Computed values

[DFT (r2SCAN)] monoclinic CdHgS₃Zn (Cm), Se substitutional on S (next to 3 Cd and 1 Hg), 1 in 18: lattice constant a = 13.39 Å, lattice constant b = 4.032 Å, lattice constant c = 11.60 Å, mean distance from the doped site to its 4 nearest neighbours = 2.624 Å, change in volume per atom = 0.725 %
[DFT (r2SCAN)] chalcopyrite lithium indium telluride: lattice constant a = 6.489 Å, lattice constant c = 12.66 Å [experimental value: a = 6.398, c = 12.46 Å]
[DFT (LDA)] monoclinic Ge₂STe (Cm): lattice constant a = 7.011 Å, lattice constant b = 3.945 Å, lattice constant c = 6.743 Å
[DFT-PBEsol] CoPt2NiAl4 (Amm2), Fe substituting for Ni, under +1.5% of biaxial strain in the (001) plane (on the ordered crystal's own axes), 1 in 4: lattice constant a = 4.331 Å, lattice constant b = 5.698 Å, lattice constant c = 8.537 Å, mean distance from the doped site to its 14 nearest neighbours = 2.728 Å, change in volume per atom = -0.196 %
[DFT-PBE] Mg5ZnO6 (P2/m), Al substituting for Zn, 1 in 4: lattice constant a = 5.231 Å, lattice constant b = 3.024 Å, lattice constant c = 7.396 Å, mean distance from the doped site to its 6 nearest neighbours = 1.998 Å, change in volume per atom = 0.721 %
[DFT-PBEsol] monoclinic BaSrTi₂O₆ (BST50) (Pm): lattice constant a = 3.923 Å, lattice constant b = 7.843 Å, lattice constant c = 3.969 Å
[DFT-PBEsol] rhombohedral Co₄Ge₃Si (R3), Fe substitutional on Co (next to 6 Co, 6 Ge and 1 Si), under -1% of biaxial strain in the (0001) plane ({111} on the underlying cubic axes), 12.5% Fe: lattice constant a = 6.351 Å, lattice constant c = 7.892 Å, mean distance from the doped site to its 13 nearest neighbours = 2.587 Å, change in volume per atom = 0.132 %
[DFT-PBE] tetragonal F₆K₂NaSc (P4/mmm): lattice constant a = 6.134 Å, lattice constant c = 4.279 Å, density = 2.683 g/cm³, mean distance to the nearest neighbour = 2.245 Å, mean distance from K to its 12 nearest neighbours = 3.057 Å
[DFT-PBEsol] monoclinic C₅Hf₃W₃ (Cm), B substitutional on C (site 3 of 3), 6.67% B: lattice constant a = 5.453 Å, lattice constant b = 9.400 Å, lattice constant c = 5.486 Å, mean distance from the doped site to its 6 nearest neighbours = 2.237 Å, change in volume per atom = 0.631 %
[PBE+D3(BJ)] tetragonal CO₂V₂ (I4̄m2): lattice constant a = 3.096 Å, lattice constant c = 12.42 Å, density = 4.069 g/cm³, mean distance to the nearest neighbour = 1.817 Å, mean spacing of the layers = 6.212 Å
[DFT (r2SCAN)] MnP-type nickel germanide: lattice constant a = 5.286 Å, lattice constant b = 3.461 Å, lattice constant c = 5.811 Å, density = 8.206 g/cm³, mean distance to the nearest neighbour = 2.325 Å, shortest distance between two atoms = 2.325 Å [experimental value: a = 5.381, b = 3.428, c = 5.811 Å (diffraction, on the paper's own axes)]
[DFT-PBEsol] tetragonal FeGeTe₄Tl₂ (I4̄2m): lattice constant a = 8.249 Å, lattice constant c = 6.876 Å, density = 7.436 g/cm³, mean distance to the nearest neighbour = 2.800 Å, shortest distance between two atoms = 2.571 Å
[DFT-PBEsol] cubic NiSi₂ (nickel disilicide) (Fm3̄m): lattice constant a = 5.389 Å [experimental value: a = 5.406 Å (diffraction)]
[PBE+D3(BJ)] trigonal Hf₄S₂Se₃Te₃ (P3m1), Sb substitutional on Se (site 1 of 3), 1 in 9: lattice constant a = 3.743 Å, lattice constant c = 24.82 Å, mean distance from the doped site to its 3 nearest neighbours = 2.835 Å, change in volume per atom = -0.322 %
[r2SCAN+D3(BJ)] trigonal S₅SeSn₂Zr (P3m1), P substitutional on Se, 1 in 4: lattice constant a = 3.674 Å, lattice constant c = 17.98 Å, mean distance from the doped site to its 3 nearest neighbours = 2.620 Å, change in volume per atom = -0.430 %
[DFT-PBEsol] trigonal Ga₅GeSn₂ (P3m1), As substitutional on Ga (next to 7 Ga), 20% As: lattice constant a = 3.962 Å, lattice constant c = 14.10 Å, mean distance from the doped site to its 7 nearest neighbours = 2.828 Å